- cobalt(IV) oxide [I-42d, No. 122]: r²SCAN theoretical density 2.67 g/cm^3, ΔE vs. competing phases 247 meV per atom, crystal binding energy relative to isolated atoms 4.33 eV/atom
- MnIr3C [Pm-3m, No. 221]: r²SCAN V/N 13 Å³/atom
- Mg3Pt5O12 [Cmmm, No. 65]: r²SCAN net spin moment 0.0 μ_B/atom
- ScRe2 [P63/mmc]: r²SCAN theoretical density 13.48 g/cm^3, ΔE vs. competing phases -175 meV per atom, crystal binding energy relative to isolated atoms 6.75 eV/atom, DOS(E_F) 0.66 per eV per atom
- Cu4NiSi2S7 [P1, No. 1]: r²SCAN theoretical density 4.05 g/cm^3, ΔE vs. competing phases 4 meV per atom, crystal binding energy relative to isolated atoms 4.14 eV/atom
- La4Sb3O4 [Amm2, No. 38]: r2SCAN+rVV10 theoretical density 6.39 g/cm^3, crystal binding energy relative to isolated atoms 6.06 eV/atom, DOS(E_F) 0.13 per eV per atom
- Ba3VO5 [I4/mcm, No. 140]: r²SCAN (remark: the magnetic order is undecided) net spin moment 0.0 μ_B/atom
- Zr2TiSe6 [P-3m1, No. 164]: r2SCAN+D4 ΔH_f -1.5 eV/atom
- tetragonal CsAuBr3 perovskite: r2SCAN+rVV10 theoretical density 5.69 g/cm^3, ΔE vs. competing phases -47 meV per atom, crystal binding energy relative to isolated atoms 2.83 eV/atom
- Lu3MgN [Pm-3m]: r²SCAN net spin moment 0.0 μ_B/atom
- Rb2Na3IO6 [C2/m, No. 12]: r2SCAN+rVV10 ΔH_f -1.4 eV/atom
- bismuth thioiodide [Pnma, No. 62]: GGA-PBE theoretical density 5.80 g/cm^3, ΔE vs. competing phases 1 meV per atom, crystal binding energy relative to isolated atoms 2.72 eV/atom; vs experiment: density 6.87 g/cm³ (298 K, X-ray)
- cubic sodium perchlorate [F-43m, No. 216]: r²SCAN ΔH_f -0.5 eV/atom; vs experiment: NaClO4 (Cmcm): formation enthalpy -382.8 kJ/mol (powder, 298.15 K, solution calorimetry)
- RbVF6 [F-43m, No. 216]: HSE calculated minimum direct band gap 5.23 eV
- Y3Sc5O12 [Pm]: r²SCAN theoretical density 4.73 g/cm^3, ΔE vs. competing phases 45 meV per atom, crystal binding energy relative to isolated atoms 7.15 eV/atom
- Rb4Cr3Cl10 [P-1, No. 2]: r2SCAN+U+rVV10 theoretical density 3.08 g/cm^3, ΔE vs. competing phases 27 meV per atom
- Mn5FeIr2Ge [Pmn21, No. 31]: r²SCAN net spin moment 0.0 μ_B/atom
- cubic trilithium bismuthide: HSEsol calculated minimum direct band gap 1.74 eV, calculated band gap including spin-orbit coupling 0.22 eV, theoretical density 5.24 g/cm^3, ΔE vs. competing phases -78 meV per atom; vs experiment: band gap 0.7 eV (thermal gap), density 5.03 g/cm³ (X-ray density)
- ReO3-type CaHfF6: r²SCAN theoretical density 3.59 g/cm^3, crystal binding energy relative to isolated atoms 5.85 eV/atom
- CsAgCdO2 [P2/c, No. 13]: r2SCAN+rVV10 calculated band gap 1.7 eV
- Ra2Ba3Br10 [Amm2, No. 38]: HSE calculated minimum direct band gap 4.96 eV
- K3LiPb2O6 [C2/m]: r2SCAN+rVV10 incompressibility 79 GPa
- K5Au4O8F [Pmmm, No. 47]: r²SCAN net spin moment 0.0 μ_B/atom
- Ba2HfReO6 [P4/mmm, No. 123], transition: Néel: r2SCAN linear response linear-response Curie–Weiss temperature Θ_CW -1097 K, magnon bandwidth from linear-response theory 269 meV, magnon velocity from linear response 119.7 km s⁻¹